formula, space group, system, lab value, method, remark, result
tetragonal AgMn2SbTe4, "I-42m, No. 121", -, -, DFT-r2SCAN, not the ground state, ΔEf -0.26 eV per atom
TiTaFeNi, F-43m, -, -, BLYP, -, magnetic moment 0.07 μB per atom
B1 ClLi, -, -, "ClLi (Fm-3m): highest zone-centre phonon 201 cm⁻¹ (film, far-infrared transmission)", DFT-PBEsol, without LO-TO splitting, top zone-centre optical mode 209 1/cm
YPd2Al, P63/mmc, -, -, DFT-r2SCAN, -, mean atomic volume 18.7 Å³ per atom
TaMnPd6, P4/mmm, -, -, DFT-r2SCAN, -, density of states within about 0.2 eV of the Fermi energy 0.309 states/eV per atom; degree of spin polarisation around EF 14.27 %; polycrystalline shear modulus in the Voigt-Reuss-Hill approximation 85.81 GPa; aggregate Young's modulus Y (VRH) 223.9 GPa; c11 315.6 GPa; c12 96.05 GPa
Cu2HgO3, C2/m, -, -, DFT-r2SCAN, -, average nearest-neighbor distance at the 6-coordinate Cu site 2.176 Å
tetragonal Nb-Au compound Nb3Au2, "I4/mmm, No. 139", under uniaxial strain of +1.5% in the [001] direction, unstrained Nb3Au2 (I4/mmm): volume 17.34 Å³/atom (diffraction), OFR2, -, mean atomic volume 17.4 Å³ per atom
TiAg, Fd-3m, -, -, DFT-HSE06, -, magnetic moment 0.99 μB per atom
triclinic Cu2HPTe4, "P1, No. 1", -, -, DFT (LDA), doubtful, density of states within about 0.2 eV of the Fermi energy 0.094 states/eV per atom
YRh2B2C, I4/mmm, -, -, DFT (LDA), -, density of states within about 0.2 eV of the Fermi energy 0.339 states/eV per atom
orthorhombic yttrium scandium indium nitride Y2Sc2InN5, "Immm, No. 71", -, -, AM05, -, energy difference ΔE with respect to the Imm2 ordered configuration 5.463 meV/atom
cubic Np-Sn compound NpSn3, "Pm-3m, No. 221", -, ordered moment 0.28 μB (for Np), optPBE-vdW, -, density of states within about 0.4 eV of the Fermi energy 1.704 states/eV per atom; largest single-site spin moment (m_max) 3.958 μB
cubic zinc titanium bromide ZnTiBr6, "Fm-3m, No. 225", -, -, TASK, doubtful, hole effective mass (harmonic mean over directions) 1.054 m_0
trigonal strontium bismuth oxide SrBi2O6, "P-31m, No. 162", under uniaxial strain of +2% in the [11-20] direction, unstrained SrBi2O6 (P-31m): optical gap 1.93 eV (diffuse reflectance), GW (G₀W₀@r2SCAN), -, calculated VBM–CBM gap 2.80 eV
tetragonal uranium silver silicide UAg2Si2, "I4/mmm, No. 139", -, -, PET-OMat-S (machine-learned potential), without LO-TO splitting, top zone-centre optical mode 461 1/cm
monoclinic Cd2CsNa2O4Rb, "C2, No. 5", "(001) biaxial strain, ε = -1.2%", -, DFT-r2SCAN, -, average electron effective mass 0.34 m_0